First-principles data

K2Ge2F4ICl (space group Pm) by PBEsol (remark: doubtful) -> mean electron mass 0.39 m_e
tetragonal Mg₃Ir₂Ag (space group P4/mmm) by PBEsol -> volume 15.5 Å³/atom
triclinic Ta₅Ni₄P₄ (space group P1̄) by HSEsol -> density of states within about 0.4 eV of the Fermi level 0.250 states/eV per atom
hexagonal GaAl₂As₃ (space group P6₃mc), (101̄0) surface, 10.4 Å film by HSE06 -> electron affinity 3.72 eV
tetragonal Mg₄RhAg (space group P4/mmm) by PBEsol -> density of states within about 0.4 eV of the Fermi level 0.301 states/eV per atom
tetragonal Nb₁₄WZn (space group P4/mmm), neutral W-on-Nb antisite (W_Nb) (site 2 of 5), 32-atom cell, from the pure elements by PBEsol -> defect formation energy 0.05 eV
ZnAs2 (space group P43212) by r2SCAN+D3(BJ)-ATM -> volume 23.0 Å³/atom; vs observed: ZnAs2 (P21/c): volume 23.29 Å³/atom (diffraction)
InGa3N2As2 (space group Cm), (010) surface, 7.2 Å film by PBEsol -> ionization energy 4.86 eV
trigonal CaFeTeO₆ (space group P312), neutral H interstitial (Hᵢ), 27-atom cell, from the pure elements by LAK (remark: doubtful: it includes the strain energy of another functional's geometry) -> defect formation energy 0.41 eV
Ir2Pt (space group I4/mmm), (100) surface, 8.2 Å film by r²SCAN -> surface energy 2.68 J/m2
Tl2TcF6 (space group P-3m1), Cd substituting for Tl, 1 in 6 by r²SCAN -> change in volume per atom 1.423 %
wurtzite GaP (space group P63mc) by r²SCAN -> lattice constant a 3.840 Å, lattice constant c 6.336 Å; vs observed: GaP (P63mc): a = 3.839, c = 6.34 Å (nanostructure, powder X-ray diffraction)
monoclinic InAl₄GaSe₅S (space group Cm) by LDA (remark: doubtful: it includes the strain energy of another functional's geometry) -> energy of mixing from InGa5Se5S and InAl5Se5S in the Cm structure -8.056 meV/atom
monoclinic YSc₄AlN₆ (space group C2/m), (100) surface, 9.5 Å film by LDA -> electron affinity 3.17 eV
trigonal BaTlAs (space group P3m1) by r²SCAN -> hole mass (harmonic mean over directions) 0.320 m_e
Fe2P-type Pt₂Ge (space group P6̄2m) by PBEsol -> density of states within about 0.4 eV of the Fermi level 0.263 states/eV per atom
ScNi2AsO6 (space group R3), neutral Ni vacancy (site 2 of 2), 40-atom cell by DD-PBE0 -> calculated widest gap near the Fermi level 1.332 eV, calculated gap between filled and empty levels 0.351 eV, net spin moment of the cell 0.000 μB, largest spin moment on one atom 1.621 μB
orthorhombic RhCuAl₂ (space group Cmme) by TM -> density of states within about 0.4 eV of the Fermi level 0.119 states/eV per atom
InGaAlSb3 (space group P3m1), Ge substituting for In (site 1 of 2), 1 in 6 by r²SCAN -> lattice constant a 4.451 Å, lattice constant c 21.70 Å, mean distance from the doped site to its 4 nearest neighbours 2.699 Å, change in volume per atom -0.237 %
monoclinic MgCdSSe (space group Cm), (010) surface, 10.4 Å film by PBEsol -> surface energy 0.42 J/m2
tetragonal Ti₅GeSb₂ (space group I4/mcm), (101) surface, 9.2 Å film by LDA -> work function 4.01 eV
Ag3Zn4Al4 (space group P-1), neutral H interstitial, 33-atom cell, from the pure elements by PBEsol -> defect formation energy 0.50 eV
rhombohedral Ta₇Cr (space group R3̄m) by v2-sregTM -> density of states within about 0.4 eV of the Fermi level 1.248 states/eV per atom
rhombohedral LaYS₂ (space group R3̄m), (112̄0) surface, 3.9 Å film by r²SCAN (remark: doubtful) -> density of states within about 0.2 eV of the Fermi level 0.966 states/eV per atom
Sc2SiSe (space group R-3m), (11-20) surface, 7.6 Å film by r²SCAN -> work function 4.07 eV
orthorhombic Mg₂YAg (space group Cmcm) by optB88-vdW -> density of states within about 0.4 eV of the Fermi level 0.619 states/eV per atom
tetragonal Y₄Pt₄GaSn (space group P4/m) by r²SCAN -> energy of formation -1.18 eV/atom
monoclinic MoAl₄ (space group Cm), Ge dopant on an Al site (Ge_Al) (site 1 of 7), 1 in 24 by PBEsol -> density of states within about 0.4 eV of the Fermi level 0.311 states/eV per atom
tetragonal RhAg₃Zn₄ (space group P4/mmm) by LDA (remark: doubtful: it includes the strain energy of another functional's geometry) -> energy of formation -0.15 eV/atom
cubic Sr₂TiSnO₆ (space group Fm3̄m) by r²SCAN -> volume 12.7 Å³/atom
orthorhombic RuPt₃Cu₂Al₂ (space group Fmmm) by PBEsol (remark: doubtful: the cell and its end members may not have kept one structure) -> energy of mixing from Pt2CuAl and Ru2CuAl in the P4/mmm structure 34.54 meV/atom
BiAs3Se6 (space group P21/m), (100) surface, 21.9 Å film by HSE06 -> calculated smallest direct gap 0.942 eV